Computed values

r2SCAN predicts that the (101) CeCuAsH surface (P4/nmm) has a work function of 4.02 eV.
r²SCAN+rVV10 gives the (010) surface of RbCu2TaTe4 (Ama2) a surface energy of 0.21 J/m2.
r²SCAN+rVV10 gives As2SO6 (P2_12_12) a shear modulus of 14 GPa and a Young's modulus of 36 GPa.
r2SCAN gives Ni2As (P-62m) a volume of 12.2 Å³/atom.
r²SCAN+rVV10 predicts that Cs2Te2 (Pbam) has a shear modulus of 10 GPa and a Young's modulus of 25 GPa.
r2SCAN predicts that magnesium sesquicarbide (Mg2C3) (C2/m) has a formation energy of 0.11 eV/atom. As measured, Mg2C3 (Pnnm) has a formation enthalpy of 80 kJ/mol, or 0.166 eV/atom (298 K).
an estimate of Ce³⁺'s light (r²SCAN+U ΔSCF and a learned potential's force constants, scaled to measurement) gives strontium dialuminate (SrAl4O7) (C2/c) an estimated energy of Ce³⁺'s 5d-4f emission of 3.80 eV.
G₀W₀@r²SCAN predicts that Ba3Ga3NbSi2O14 (P321) (start: r²SCAN) has a least direct gap by G0W0 from r2SCAN of 6.03 eV and an excess of the least direct gap over the band gap by G0W0 from r2SCAN of 0.09 eV.
the RPA on parting layers (on PBEsol's orbitals, with r²SCAN+rVV10's spacing and relaxation) predicts that β-zirconium nitride iodide has an exfoliation energy by the RPA of 14.1 meV/Å².
r²SCAN+rVV10 gives Bi9In27Te18F (I-4m2) (spin polarization neglected) a formation energy of -0.31 eV/atom.
r2SCAN predicts that Ca4RuN4 (P-1) has a formation energy of -0.78 eV/atom.
r2SCAN predicts that CrRh7 (Fm-3m) has a largest atomic moment of 2.90 μB, a magnetisation of 0.18 T, a size of the spin polarisation at Fermi level of 18 % and a lead of parallel spins over the best other order of 158 meV per magnetic atom.